Calculated properties

With DD-PBE0, we obtain for LiC₂O₂ [C2/m] a calculated smallest direct gap of 5.986 eV.
Calculations on HgF [I4/mmm] (at 8 GPa) with rVV10 yield a calculated smallest direct gap of 2.122 eV.
With DFT-PBEsol, we obtain for SnAgIrHf [I-4m2] (remark: doubtful: the gap is so narrow that the bands may be crossed or inverted) a calculated smallest direct gap of 0.859 eV.
Calculations on MgCd₅Se₄Te₂ [P3m1] with DFT (LDA) (remark: doubtful: the gap is so narrow that the bands may be crossed or inverted) yield a calculated smallest direct gap of 0.028 eV.
Calculations on CdZn₂S₂Se [Cmc2₁] with B3PW91 yield a calculated smallest direct gap of 2.837 eV.
With DD-RSH-CAM, we obtain for lithium peroxide [P4₂/mnm] (uniaxial [100] strain of -1.6%) a calculated smallest direct gap of 9.407 eV. Experiment gives unstrained LiO (P63/mmc) an optical gap of 3.0 eV (powder, 295 K, UV/Vis diffuse reflectance).
Calculations on Al₆As₅Sb [P3m1] (+1.5% equibiaxial strain in (0001)) with PBE0-1/3 yield a calculated smallest direct gap of 2.662 eV.
With DFT-HSE06, we obtain for hexagonal gallium nitride a calculated smallest direct gap of 3.193 eV. Experiment gives it a band gap of 3.5 eV (wurtzite, 300 K).
Calculations on barium orthosilicate [I4/mmm] with sX-LDA yield a calculated smallest direct gap of 4.472 eV.
With DFT-HSE06, we obtain for Sr₂LiNTe [P4/mmm] a calculated smallest direct gap of 0.973 eV.
Calculations on InScN₂ [R-3m] with DFT-HSE06 yield a calculated smallest direct gap of 3.640 eV.
With rev-vdW-DF2, we obtain for SrCs₂F₄ [I4/mmm] (P = 2 GPa) a calculated smallest direct gap of 5.792 eV.
With DFT-PBEsol, we obtain for cadmium indate [P-42m] a calculated smallest direct gap of 0.724 eV.
With DFT-HSE06, we obtain for SrMg2N2 [P-3m1] (+2% biaxial strain in the (0001) plane) a calculated smallest direct gap of 2.705 eV.
Calculations on In2Al3As5 [Imm2] with HISS yield a calculated smallest direct gap of 2.137 eV.
Calculations on YTlSSe [P-6m2] with optB88-vdW yield a calculated smallest direct gap of 2.385 eV.
Calculations on ruthenium tetroxide [C2/c] (P = 3 GPa) with r²SCAN+D3(BJ) yield a calculated smallest direct gap of 2.599 eV.
Calculations on HfIn₂CdO₆ [R3] (lattice fixed to that of CdIn₂GeO₆) with DFT-HSE06 yield a calculated smallest direct gap of 4.151 eV.
With DFT-PBEsol, we obtain for MgInAlTe4 [I-4] (+2% uniaxial strain along [100]) a calculated smallest direct gap of 1.408 eV.
With DFT-HSE06, we obtain for Al₃In₂N₅ [R-3m] (P = 2.5 GPa) a calculated smallest direct gap of 3.728 eV.
With PBE0, we obtain for Ga2Al3N5 [I4/mmm] (at 2 GPa) a calculated smallest direct gap of 5.105 eV. In experiments on Ga2Al3N5 (alloy, P63mc), the band gap is 5.0 eV (film, 10 K, band-edge photoluminescence peak).
Calculations on AlSCl [R3m] with HSE06+D3(BJ) yield a calculated smallest direct gap of 5.211 eV.
Calculations on MgCdHg3S5 [R3m] (-1.5% biaxial strain in the (10-10) plane) with DFT-r2SCAN yield a calculated smallest direct gap of 0.499 eV.
With vdW-DF3-opt1, we obtain for GaPSSe₃ [P1] a calculated smallest direct gap of 1.777 eV.